Simulation summary

MACE-MPA-0 (machine-learned potential) run on spinel Zn2SnO4 [Fd-3m] finished: G_VRH = 48.62 GPa, Young's modulus (Voigt–Reuss–Hill average) = 131.9 GPa, C11 = 189.6 GPa, C12 = 134.1 GPa, C44 = 70.81 GPa, Hill-averaged Poisson ratio = 0.356
PBE run on In₂GaAlP₄ [P3m1], (112̄0) surface, 6.1 Å thick film finished: electron affinity = 4.39 eV
HSE06@PBE run on PbI₂ [P4₂/mnm] finished: calculated Eg = 2.48 eV; vs measured: PbI2 (hexagonal, P-3m1): band gap 2.3 eV (300 K, direct)
LDA run on Ge₃SnSi₂N₈ [P1] finished: electron effective mass = 0.29 m0
LDA run on Hf₂CO [R3̄m] (remark: doubtful: it includes the strain energy of another functional's geometry) finished: E_f = -2.02 eV atom⁻¹
HSEsol run on tetradymite-type Sb₂SeTe₂ [R3̄m], 2D sheet, layer count 2 finished: calculated Eg = 0.58 eV; vs measured: bulk Sb2SeTe2 (R-3m): band gap 0.34 eV (296 K, optical transmission)
r2SCAN run on β-MoSi₂ [P6₂22], Bi-for-Si substitution (Bi(Si)), sublattice concentration 1/18 finished: substitution energy E_sub = 4.75 eV
PBEsol run on ZrO₂ [P4₂/nmc], neutral O vacancy defect (Vac(O)), supercell size: 48 atoms, chemical potential limit: Zr-rich finished: formation energy E_f = 0.62 eV